With DFT (PBEsol), we obtain for alpha-germanium telluride (#160) (-1.2% [0001] uniaxial strain) (remark: without LO-TO splitting) a top optical phonon of 118 cm-1. Experimentally, unstrained GeTe (rhombohedral, R3m) has a highest zone-centre phonon of 122 cm⁻¹ (A1 mode, Raman).

Calculations on Y2ScInN4 (R3m) with DFT (PBE) (remark: doubtful: it includes the strain energy of another functional's geometry) yield an energy of formation of -1.46 eV/atom.

With PET-OMAD-S (machine-learned potential), we obtain for Ge5Si (Imm2) (+0.75% biaxial strain in the (001) plane) an energy relative to the unstrained cell of 0.885 meV/atom and a mean in-plane stress, positive in tension of 0.844 GPa.

With rSCAN, we obtain for an isolated sheet of platinum ditelluride an ionization energy of 4.98 eV.

With PET-OMat-S (machine-learned potential), we obtain for an isolated sheet of ordered W0.5Mo0.5S2 a mean in-plane Young's modulus of the sheet of 119.1 N/m.

With r2SCAN meta-GGA, we obtain for Ti2Si3C5 (#160) ((0001) in-plane biaxial strain of +2.4%, no out-of-plane cell relaxation) (remark: doubtful) a mean electron mass of 0.78 m_e.

Calculations on LiAuCuTl (#216) with PET-OMat-S (machine-learned potential) yield a volume of 16.8 Å³/atom.

Calculations on Sc2Se2Te (#119) with SevenNet-0 (machine-learned potential) yield an energy of formation of -1.36 eV/atom.

Calculations on PbSiGe2 (#115) with MACE-MPA-0 (machine-learned potential) yield a lowest optical phonon at the zone centre (negative if imaginary) of 56.24 cm⁻¹.

With Stillinger-Weber (force field), we obtain for a sheet of WSeTe (+1% biaxial strain in its plane) (remark: without LO-TO splitting) a top optical phonon of 343 cm-1.

Calculations on CuSb2GaS5 (#156) with rVV10 yield a volume of 21.3 Å³/atom.

With EAM (force field), we obtain for Fe6Co5Ni (#47) (-1.6% [010] uniaxial strain) an energy relative to the unstrained cell of 0.580 meV/atom and a uniaxial stress, positive in tension of -1.025 GPa.

Calculations on AgLaTiO4 (#107) with SevenNet-l3i5 (machine-learned potential) yield a shear modulus (Hill average) of 36.25 GPa, a Young's modulus (Hill average) of 99.66 GPa, an elastic constant C11 of 218.2 GPa, an elastic constant C12 of 72.31 GPa, an elastic constant C13 of 115.7 GPa and an elastic constant C33 of 152.0 GPa.

With DFT (PBE), we obtain for Sc2InAlN4 (Cm) (at 5 GPa) a lowest optical phonon at the zone centre (negative if imaginary) of 150.6 cm⁻¹ and a mean electronic relative permittivity of 8.616.

With PW91, we obtain for Cs4BiTaCl12 (#166) ((0001) in-plane biaxial strain of +1%, no out-of-plane cell relaxation) a calculated band gap of 1.17 eV.

With SevenNet-l3i5 (machine-learned potential), we obtain for skutterudite NiSb3 an energy of formation of -0.17 eV/atom.

Calculations on xenotime-type scandium phosphate (-1.5% [110] uniaxial strain) with PET-OMat-S (machine-learned potential) yield a volume of 10.7 Å³/atom. Experiment gives unstrained ScPO4 (I41/amd) a volume of 10.50 Å³/atom (diffraction).

Calculations on Ta3SbO10 (#99) with DFT (PBEsol) yield a calculated band gap of 1.39 eV.

With PET-OMAD-S (machine-learned potential), we obtain for HfSnS4 (#15) a bulk modulus of 38 GPa.

Calculations on ordered Zr0.5Ti0.5Se2 (#164) (using the ZrTiS4 cell parameters) with PBE+D3(BJ) yield a mean distance to the nearest neighbour of 2.576 Å and a mean distance from the Se site to its 3 nearest neighbours of 2.576 Å.

With r²SCAN+rVV10, we obtain for In2GaAsSb2 (#156) (at 6 GPa) a lowest optical phonon at the zone centre (negative if imaginary) of 19.67 cm⁻¹.

With DFT (PBE), we obtain for hafnium oxysulfide (#198) a Poisson's ratio (Hill average) of 0.316, a longitudinal speed of sound in a polycrystal of 5.161 km/s, a transverse speed of sound in a polycrystal of 2.676 km/s and an elastic Debye temperature of 357.3 K.

With PBE+D3(BJ), we obtain for CdI2-type platinum diselenide (-3% equibiaxial strain in (0001)) a volume of 19.4 Å³/atom. In experiments on unstrained PtSe2 (P-3m1), the volume is 20.18 Å³/atom (diffraction).

Calculations on Sn2ZrTiO6 (Pmm2) (-1.5% uniaxial strain along [010]) with rev-vdW-DF2 (remark: doubtful) yield a hole mass (harmonic mean over directions) of 0.487 m_e.

With SevenNet-0+D3(BJ) (machine-learned potential), we obtain for ZrRuN2 (#166) (+3% [11-20] uniaxial strain) an energy relative to the unstrained cell of 1.562 meV/atom and a uniaxial stress, positive in tension of 1.944 GPa.

With PET-OMat-S (machine-learned potential), we obtain for Mg3V2As3 (#155) an elastic constant C11 of 79.13 GPa, an elastic constant C12 of 66.12 GPa, an elastic constant C13 of 32.62 GPa, an elastic constant C33 of 102.7 GPa and an elastic constant C44 of 32.99 GPa.

Calculations on PtNiGe2 (P21/m) (+0.5% biaxial strain in the (001) plane) with DFT (PBE) yield a density of states within about 0.2 eV of the Fermi level of 0.376 states/eV per atom, an energy relative to the unstrained cell of 0.441 meV/atom and a mean in-plane stress, positive in tension of 1.012 GPa.

Calculations on wurtzite GaP (P63mc) with r2SCAN meta-GGA yield an elastic constant C33 of 184.9 GPa and an elastic constant C44 of 47.62 GPa.

With DFT (PBEsol), we obtain for GeSi3O8 (P321) (+2% biaxial strain in the (0001) plane) a lattice constant a of 5.168 Å, a lattice constant c of 17.54 Å, a density of 2.332 g/cm³, a mean distance to the nearest neighbour of 1.636 Å, a shortest distance from O to its first shell of neighbours of 1.619 Å and a strain normal to the (0001) plane of -0.483 %.

Calculations on ordered ScGa0.5Al0.5O3 (#8) (-3% [010] uniaxial strain) with r2SCAN meta-GGA yield an energy relative to the unstrained cell of 9.767 meV/atom and a uniaxial stress, positive in tension of -9.694 GPa.

With vdW-DF-C09, we obtain for HfZr2MoO8 (P-4m2) (remark: doubtful: it includes the strain energy of another functional's geometry) an energy of formation of -3.27 eV/atom.

With r2SCAN meta-GGA, we obtain for ordered Hf0.25Zr0.75N (#12) (-2% [100] uniaxial strain) a density of states within about 0.2 eV of the Fermi level of 0.307 states/eV per atom, an energy relative to the unstrained cell of 5.292 meV/atom and a uniaxial stress, positive in tension of -6.954 GPa.